Calculated properties

Bi2O3 in R-3c, rhombohedral
functional: HISS+SOC
calculated band gap: 3.33 eV
lab value: Bi2O3 (cubic): band gap = 2.9 eV (300 K, approximate)

Ag2NaO6Pd3 in P2/m, monoclinic
functional: PBEsol+DMFT
calculated band gap: 0.00 eV

SrCu2O2 in I41/amd, -0.8% uniaxial strain along [110]
functional: optB86b-vdW
calculated band gap: 1.87 eV
lab value: unstrained SrCu2O2 (tetragonal, I41/amd): optical gap = 3.3 eV (direct, approximate)

CHgN2 in P2_1/c, monoclinic, uniaxial strain ε = -1.2% along [001]
functional: HSE06
calculated band gap: 3.19 eV

cubic Laves phase Cr2Ta, (111) biaxial strain, ε = +2.25%
functional: r²SCAN
calculated band gap: 0.00 eV

B4Co3Ir3Sc2 in Cmmm, orthorhombic
functional: r²SCAN
calculated band gap: 0.00 eV

BSiGeP in Cc
functional: HSE06
calculated band gap: 1.02 eV

LiTaTi2 in P4/mmm, tetragonal, in the Ti2TaZn lattice
functional: OFR2
calculated band gap: 0.00 eV

MoTi5 in P4/mmm, tetragonal
functional: HSE06
calculated band gap: 0.00 eV

Al6Mn3Nb2V in Imm2, orthorhombic
functional: HSE06
calculated band gap: 0.50 eV

CuGdGe2Mn in I-4m2, tetragonal, (100) biaxial strain, ε = -2.4%
functional: r²SCAN
calculated band gap: 0.00 eV

Si5CGe4 in R3m, -3% uniaxial strain along [0001], other dimensions held
functional: HSE06
calculated band gap: 0.00 eV

Ba2OP2Sr2 in I4/mmm, tetragonal, (001) biaxial strain, ε = +2%
functional: PBEsol+D3(BJ)
calculated band gap: 0.48 eV

Cd3O4Zn in P-43m, cubic, (110) biaxial strain, ε = +0.5%
functional: HSE06
calculated band gap: 1.21 eV
lab value: unstrained Cd3O4Zn (alloy, Fm-3m): optical gap = 2.8 eV

zinc-blende BeSe in F-43m, +2.25% shear strain between [001] and [110]
functional: HSE06
calculated band gap: 3.43 eV
lab value: unstrained BeSe (F-43m): band gap = 4.2 eV

KSbSe2 in C2/c, on the lattice of KSbS2
functional: PBEsol
calculated band gap: 0.78 eV

Co2GeLaP in I4mm, tetragonal
functional: HSE06
calculated band gap: 0.00 eV

AlFe2Zr2 in Immm, orthorhombic, +3% [100] uniaxial strain, lateral dimensions fixed
functional: v2-sregTM
calculated band gap: 0.00 eV

wurtzite BP in P63mc
functional: HSE06
calculated band gap: 1.70 eV
lab value: BP (F-43m): band gap = 2.0 eV (300 K)

Mg2P2Sr in P-3m1, trigonal, uniaxial strain ε = +2.4% along [0001]
functional: HSE06
calculated band gap: 2.14 eV

BaNa2Sb2Sr in P-4m2, tetragonal
functional: HSE06
calculated band gap: 1.80 eV

Ag3PS4 in P-43m, cubic
functional: MS2
calculated band gap: 0.36 eV
lab value: Ag3PS4 (Pmn21): optical gap = 2.43 eV (at room temperature, by diffuse reflectance)

LaAgZnGa2 in F222
functional: PBEsol+D3(BJ)
calculated band gap: 0.00 eV

I6LaNa2Tl in R3, rhombohedral, at 2 GPa
functional: DD-RSH-CAM
calculated band gap: 4.36 eV